Simulation summary

At the r2SCAN level, the (1 1 1̄) face of monoclinic La₂W₃O₁₂ (lanthanum(III) tungstate) (No. 15) shows a surface energy of 0.5 J/m2.

At the RPBE level, θ-copper dialuminide(1 1 0) shows an adsorption energy of O by RPBE of -1.372 eV.

According to r2SCAN, rhombohedral Ni₃Sr (No. 166) has a volume of 15 Å³/atom.

According to r2SCAN, the (121) surface of Hf3Rh4Si4 (Immm) (remark: on (121), with the saddle 0.81 eV below the gas) has a barrier to splitting gaseous H2O in r2SCAN of 0.00 eV.

According to r2SCAN, Ti2Be2Ga (P4/mbm) has a density of 4.73 g/cm³, an energy above competing phases of 13 meV/atom, a cohesive energy of 4.32 eV/atom and a states at Fermi level of 0.41 per eV per atom.

According to HSE06, monoclinic Li₃O₆SbZn₂ (No. 12) has a net moment of 0.0 μB/atom.

At the PBEsol level, orthorhombic B₆Mn₅ (No. 65) shows a mean surface energy of the equilibrium shape of 2.719 J/m², a flatness of the equilibrium shape of 1.05, an elongation of the equilibrium shape of 1.12 and a formation energy of a 5 nm particle of -0.278 eV per atom.

At the r2SCAN+DMFT at 600 K level, layered perovskite MoO₄Sr₂ (No. 139) (double counting: following, kelvin: 600) shows a magnetic ions' share of the states at the poorer edge of the gap by DMFT, taken as 0 if there is no gap or a wide band sets it of 0.00 %.

At the r2SCAN, against HSE06's band edges level, a Neᵢ center in monoclinic Mg₅O₆Zn (No. 12) shows a defect's donor level, below the conduction-band bottom of 4.46 eV and a defect's deepest level, from the nearer band edge of 1.04 eV.

At the r2SCAN level, Zr5Pb3As (P63/mcm) shows a volume of 22 Å³/atom.

At the r2SCAN level, tetragonal GaNi₆Si(0 0 1) (No. 123) shows a surface energy of 2.2 J/m2.

At the r2SCAN+rVV10 level, body-centered cubic barium shows a volume of 63 Å³/atom. Experiment gives it a volume of 62.50 Å³/atom (5 K, diffraction).

At the r2SCAN level, Sr7In3O2 (Cmmm) shows a surface energy of the lowest termination of the easiest face of 0.48 J/m² and a work function of the lowest termination of the easiest face of 2.48 eV.

According to r2SCAN+rVV10, CsBiCl4 (Cmc21) has an energy of formation of -1.6 eV/atom.

According to r2SCAN+rVV10, monoclinic Ba₃S₇Sn₂(1 0 0) (No. 14) has a surface energy of 0.5 J/m2.

According to r2SCAN, Pd4Te (Fdd2) has a volume of 17 Å³/atom.

At the r2SCAN level, rhombohedral Cd₃Cu₈Zr(0001) (No. 160) shows a surface energy of 1.3 J/m2.

According to r2SCAN, tetragonal Al₂Ca₃HeO₆ (No. 139) has a volume of 11 Å³/atom.

According to r2SCAN, hexagonal SiTi₂(213̄1) (No. 189) has a surface energy of 2.4 J/m2.

At the r2SCAN level, monoclinic As₄Mn (No. 12) shows a density of 5.54 g/cm³, an energy above competing phases of 76 meV/atom, a cohesive energy of 3.04 eV/atom and a states at Fermi level of 0.40 per eV per atom.

At the r2SCAN+rVV10 level, rhombohedral InNi₂O₆Sb (No. 146) shows a density of 6.83 g/cm³, an energy above competing phases of 6 meV/atom and a cohesive energy of 4.79 eV/atom.

According to OFR2, triclinic C₂V₅ (No. 2) has a density of 5.90 g/cm³ and a states at Fermi level of 0.60 per eV per atom.

According to PBEsol, orthorhombic Si₃Ti₂ (No. 69) has a net moment of 0.0 μB/atom.

At the HSE06 level, Ge2ON2 (Cmc21) shows a calculated least direct gap of 4.53 eV, a calculated band gap with spin-orbit coupling of 4.45 eV, a density of 4.52 g/cm³ and an energy above competing phases of -17 meV/atom.